the titanium hafnium niobium carbide Ti₂HfNbC₄ [P4mm, #99] (at the lattice parameters of Ti₂TaNbC₄) was studied in PBEsol, where its electron-phonon resistivity at 300 K equals 17.4 μΩ·cm.

Gd3ScO [Pm-3m] (at 6 GPa) was studied in r²SCAN (remark: not the ground state; without LO-TO splitting), where its highest Γ-point phonon frequency equals 341 1/cm.

Within PBEsol, Cu₃PSe₄ [P4̄3m, #215] (+1% (001) biaxial strain) is found to have a lowest Γ-point phonon frequency excluding acoustic modes (imaginary reported as negative) of 58.24 1/cm.

Within r²SCAN, the scandium indium tungsten oxide ScInWO₆ [P3̄1c, #163] is found to have a V/N of 11.9 Å³ per atom.

Within OFR2, ordered Cs₀.₅Rb₀.₂₅K₀.₂₅H [Cmmm, #65] is found to have a formation enthalpy of -0.22 eV atom⁻¹.

Within HSE06, ordered Hg₀.₄Zn₀.₆Se₀.₈Te₀.₂ [R3m, #160] (-0.5% (0001) biaxial strain) is found to have a theoretical band gap of 0.64 eV.

the manganese zinc carbide Mn₃ZnC [Pm3̄m, #221] (under biaxial strain of +2.4% in the (110) plane, other dimensions fixed) was studied in HSE06 (remark: doubtful), where its strain energy per atom equals 13.10 meV atom⁻¹.

the Ni-Cu-Al compound NiCu₂Al₃ [P3̄m1, #164] was studied in PBEsol (remark: without LO-TO splitting), where its highest Γ-point phonon frequency equals 335 1/cm.

ordered Sn₀.₅Ge₀.₅S₂ [I4̄, #82] (under biaxial strain of +4.5% in the (100) plane, other dimensions fixed) was studied in r²SCAN (remark: without LO-TO splitting), where its highest Γ-point phonon frequency equals 378 1/cm.

Within HSE06, the Ni-Pt-Pd compound NiPt₂Pd [P4/mmm, #123] is found to have a theoretical band gap of 0.00 eV.

Within r²SCAN, ordered AlAs₀.₅Sb₀.₅ [Pmn2₁, #31] is found to have a formation enthalpy of -0.40 eV atom⁻¹.

In the lab, unstrained TaC (Fm-3m) shows a volume of 11.04 Å³/atom (diffraction). Within PBEsol, rock-salt TaC [Fm-3m] (-0.8% biaxial strain in the (110) plane) is found to have a V/N of 10.8 Å³ per atom.

Within LDA, the Hf-Ti-Ta-Sn compound HfTiTaSn [P4mm, #99] (remark: doubtful: it includes the strain energy of another functional's geometry) is found to have a formation enthalpy of -0.25 eV atom⁻¹.

the Ti-W compound Ti₂W₃ [R3̄m, #166] was studied in EAM (force field), where its lowest Γ-point phonon frequency excluding acoustic modes (imaginary reported as negative) equals 125.7 1/cm.

the Hf-Ti-In compound HfTiIn [P4/nmm, #129] was studied in PET-OMat-S (machine-learned potential), where its formation enthalpy equals 0.02 eV atom⁻¹.

Within PET-MAD-S 1.6 (machine-learned potential), ScTlGeBr₆ [P312, #149] is found to have a V/N of 35.2 Å³ per atom.